Task: estimate the PBE+U result for columbite cobalt niobate.
Answer: volume 11.7 Å³ per atom
Experimentally, CoNb2O6 (Pbcn) has a volume of 11.32 Å³/atom (diffraction).

Task: estimate the optB88-vdW result for barium magnesium fluoride (BaMgF4) in Cmc2_1.
Answer: elastic constant C33 97.9 GPa, elastic constant C44 23.2 GPa and elastic constant C66 31.8 GPa

Task: estimate the HISS result for rock-salt SrSe in Fm-3m (on the r2SCAN+rVV10 structure).
Answer: theoretical band gap 3.44 eV
In experiments on SrSe (Fm-3m), the band gap is 3.81 eV (NaCl type, single crystal, 2 K, indirect, X conduction band to Gamma valence band).

Task: estimate the r2SCAN0 result for orthorhombic PdSe2 in Pbca (remark: the highest of several in any direction).
Answer: LO phonon at Γ 268 cm⁻¹

Task: estimate the r²SCAN result for M-type hexaferrite BaFe12O19.
Answer: lattice constant a 5.873 Å and lattice constant c 23.120 Å
Measurements on BaFe12O19 (P63/mmc) find a = 5.9, c = 23.2 Å (magnetoplumbite, M, 298 K).

Task: estimate the r2SCAN0 result for Rh3Th7 in P6_3mc.
Answer: volume 27.3 Å³ per atom
In experiments on it, the volume is 27.40 Å³/atom (diffraction).

Task: estimate the MS2 result for Mn2BaSb2 in I4/mmm.
Answer: lattice constant a 4.391 Å and lattice constant c 13.986 Å
In experiments on it, a = 4.418, c = 14.4 Å (powder, Guinier X-ray diffraction).

Task: estimate the vdW-DF3-opt2 result for MgCs2Ge3Se8 in P2_12_12_1.
Answer: lattice constant a 7.653 Å, lattice constant b 12.434 Å and lattice constant c 17.877 Å
Experimentally, MgCs2Ge3Se8 (P212121) has a = 7.663, b = 12.724, c = 17.772 Å (293 K, diffraction, on the paper's own axes).

Task: estimate the BLYP result for HfMo2 in Fd-3m.
Answer: volume 18.7 Å³ per atom
When HfMo2 (Fd-3m) is measured, the volume is 18.13 Å³/atom (diffraction).

Q: What does MS2 give for Ni2Sc in Fd-3m?
A: The lattice constant a is 6.832 Å.
In the lab, it shows a = 6.906 Å (diffraction).

Task: estimate the r2SCAN+D4 result for chalcopyrite cadmium tin arsenide.
Answer: isotropic shear modulus 25.7 GPa, isotropic Young's modulus 67.1 GPa, isotropic Poisson's ratio 0.304, elastic constant C11 79.3 GPa, elastic constant C12 45.8 GPa and elastic constant C13 46.4 GPa
Measurements on CdSnAs2 (I-42d) find a Young's modulus of 75 GPa.

Q: What does rVV10 give for silicon pyrophosphate (SiP2O7) in Pa-3?
A: The volume is 11.5 Å³ per atom.
Measurements on SiP2O7 (P21/c) find a volume of 10.88 Å³/atom (diffraction).

Q: What does OFR2 give for beta′-AgMg?
A: The lattice constant a is 3.273 Å.
In experiments on it, a = 3.28 Å (diffraction).

Task: estimate the B3LYP result for Ba2TiO4 in P21/c.
Answer: lattice constant a 6.251 Å, lattice constant b 7.756 Å, lattice constant c 12.014 Å and cell angle β 117.49 degrees

Q: What does BLYP give for Co3CeB2 in P6/mmm?
A: The volume is 11.6 Å³ per atom.
In experiments on it, the volume is 11.23 Å³/atom (diffraction).

Q: What does MS2 give for CuInTe2 in I-42d?
A: The lattice constant a is 6.191 Å and the lattice constant c is 12.346 Å.
In the lab, CuInTe2 (I-42d) shows a = 6.179, c = 12.36 Å.

Task: estimate the r²SCAN result for Ba3P3O10Cl in Pca2_1.
Answer: volume 16.7 Å³ per atom
As measured, Ba3P3O10Cl (Pca21) has a volume of 16.64 Å³/atom (293 K, diffraction).

Task: estimate the revTPSS result for Cu3Mg(OH)6Cl2 in P-3m1.
Answer: spin moment of Cu 0.67 μB

Q: What does r²SCAN give for P-phase sodium niobate?
A: The cohesive energy is 5.95 eV per atom.

Task: estimate the GGA-PBEsol result for B1 gadolinium nitride.
Answer: lattice constant a 4.925 Å
Experimentally, it has a = 4.99 Å (NaCl type).

Q: What does AM05 give for calcite calcium carbonate in R-3c?
A: The volume is 12.3 Å³ per atom.
In experiments on it, the volume is 12.25 Å³/atom (diffraction).

Q: What does an optimally tuned hybrid with spin-orbit coupling give for CsTa3O6(SeO3)2 in P-3m1 (on the r2SCAN structure)?
A: The theoretical least direct gap is 4.85 eV.

Q: What does r2SCAN0 give for LaRu4Sb12 in Im-3?
A: The bulk modulus is 116 GPa.
Experimentally, it has a bulk modulus of 98 GPa (filled skutterudite).

Task: estimate the DD-RSH-CAM with spin-orbit coupling result for tetragonal thallium indium ditelluride (after r2SCAN+rVV10 structural relaxation).
Answer: theoretical least direct gap 0.86 eV

Task: estimate the PBE0 result for lithium iodate (LiIO3) in P6_3.
Answer: volume 13.6 Å³ per atom
Experimentally, it has a volume of 13.44 Å³/atom (diffraction).

Q: What does revPBE+D3 give for half-Heusler NiTiSb?
A: The spin moment of Ti is 0.00 μB.

Task: estimate the vdW-DF3-opt2 result for B2 cesium chloride (remark: without LO-TO splitting).
Answer: top optical phonon 104 cm⁻¹
In experiments on CsCl (Pm-3m), the highest zone-centre phonon is 101 cm⁻¹ (film, far-infrared transmission).

Q: What does HSE06+D3 give for calcite-type VBO3 in R-3c?
A: The theoretical least direct gap is 2.87 eV.

Q: What does HSEsol give for KYbSiS4 in P21?
A: The spin moment of Yb is 0.96 μB.

Q: What does optB86b-vdW give for NaI in Fm-3m?
A: The bulk modulus is 17 GPa.
When it is measured, the bulk modulus is 17.9 GPa (4.2 K).

Task: estimate the revPBE result for zircon-type ytterbium orthovanadate.
Answer: theoretical band gap 0.00 eV
Experimentally, it has a band gap of 3.79 eV (optical absorption).

Q: What does MS2 give for defect stannite In2HgTe4?
A: The isotropic shear modulus is 14.0 GPa, the isotropic Young's modulus is 35.3 GPa, the isotropic Poisson's ratio is 0.259, the elastic constant C11 is 36.9 GPa, the elastic constant C12 is 22.2 GPa and the elastic constant C13 is 17.1 GPa.
In experiments on In2HgTe4 (I-42m), the C11 is 43.1 GPa (defect stannite, single crystal, 77 K, ultrasonic), the C12 is 25.4 GPa (defect stannite, single crystal, ultrasonic pulse superposition) and the C13 is 21.8 GPa (defect stannite, single crystal, ultrasonic pulse superposition).